DFT results

At the PBE0@PBE level, InGaS2 (P-6m2) (ε_biax = +4.5% in the (0001) plane, all other strains zero) shows a calculated band gap of 1.76 eV.
According to DFT-HSE06, Sc2O2S (I4/mmm) (at the lattice parameters of Sc2O2Se) has a calculated band gap of 2.53 eV.
According to LAK, HfVO4 (P4/mmm) has a magnetic moment of 0.17 μB per atom.
According to vdW-DF2, SnWO5 (Pmn21) (ε_biax = -3% in the (001) plane) has a calculated smallest direct gap of 0.965 eV.
According to SevenNet-0 (machine-learned potential), Sn2SbTaO6 (I4/m) has a formation energy of -1.63 eV per atom.
At the DFT-HSE06 level, W3MoO12 (Pmm2) (-3% uniaxial strain along [010]) shows a calculated band gap of 1.44 eV.
At the WC level, rock salt PbTe (Fm-3m) (remark: without LO-TO splitting) shows a highest zone-center phonon of 52 cm⁻¹. Experimentally, it has a highest zone-centre phonon of 31.7 cm⁻¹ (a transverse optical mode, at 300 K).
According to DFT-PBE, Mg4SeTe3 (P3m1) (ε_biax = +1% in the (0001) plane) has a volume of 32.8 Å³ per atom.
At the MACE-MPA-0 (machine-learned potential) level, TaNbIr2 (P4/mmm) (ε_biax = -1.6% in the (001) plane) shows a lowest optical phonon at the zone centre (negative if imaginary) of 79.13 cm⁻¹.
At the PET-OMat-S (machine-learned potential) level, MnCu7Sb4 (Amm2) (uniaxially strained by +2% along [001], zero transverse strain) shows an energy relative to the unstrained cell of 3.114 meV/atom and a uniaxial stress, positive in tension of 2.905 GPa.
According to DFT-PBE, Rb2BiPb3 (R-3m) (remark: doubtful: it includes the strain energy of another functional's geometry) has a formation energy of -0.21 eV per atom.
According to DFT-r2SCAN, C40 TaGe2 (ε_biax = -4.5% in the (10-10) plane) has a lattice constant c of 6.439 Å, a density of 11.99 g/cm³, a mean distance to the nearest neighbour of 2.559 Å, a shortest distance from Ta to its first shell of neighbours of 2.573 Å, a longest distance from Ta to its first shell of neighbours of 3.007 Å and a strain normal to the (10-10) plane of 2.932 %. In the lab, unstrained TaGe2 (CrSi2 type, P6222) shows c = 6.737 Å and a density of 11.28 g/cm³ (pycnometric).
According to Tersoff (force field), SiGe (P3m1) (+2% uniaxial strain along [0001], other dimensions held) (remark: without LO-TO splitting) has a highest zone-center phonon of 492 cm⁻¹. Experiment gives Si0.5Ge0.5 (diamond-type random alloy, Fd-3m) a highest zone-centre phonon of 490 cm⁻¹ (film, 300 K, Raman scattering).
At the rVV10 level, alpha-As2Te3 (C2/m) shows a volume of 30.4 Å³ per atom. When it is measured, the volume is 28.35 Å³/atom (300 K, diffraction).
According to SevenNet-0 (machine-learned potential), RuCuAl2 (P4/mmm) has a bulk modulus of 170 GPa.
According to DFT-PBEsol, Ba2TiNbO6 (P4/mmm) has a density of states within about 0.2 eV of the Fermi level of 0.219 states/eV per atom.
At the DFT-PBE level, beta-Si3N4 shows a calculated band gap of 4.31 eV. Experimentally, Si3N4 (amorphous) has a band gap of 5.0 eV (approximate value).
According to DFT-PBEsol, CrCo2NiB4 (Pm) has a volume of 7.8 Å³ per atom.
At the DFT-r2SCAN level, Fe3CoB4 (Pm) (uniaxially strained by +2% along [001], zero transverse strain) shows a mean distance to the nearest neighbour of 1.960 Å, a shortest distance from Fe to its first shell of neighbours of 2.105 Å and a longest distance from Fe to its first shell of neighbours of 2.214 Å.
According to GFN1-xTB (tight binding), Si3C (P-4m2) (+2.4% biaxial strain in the (001) plane) has a volume of 16.4 Å³ per atom.
At the WC level, Fe2Co3Ni3 (Pmmm) (remark: doubtful: it includes the strain energy of another functional's geometry) shows a formation energy of -0.05 eV per atom.
According to DFT-PBEsol, SrSnCO (P3m1) has a volume of 18.6 Å³ per atom.
According to DFT-r2SCAN, Fe4As (P-43m) has a density of states within about 0.2 eV of the Fermi level of 0.938 states/eV per atom, a spin polarisation near the Fermi level of -15.53 % and a largest spin moment on one atom of 2.826 μB.
According to DFT (LDA), SrNbO2S (P4/mmm) has a formation energy of -2.60 eV per atom.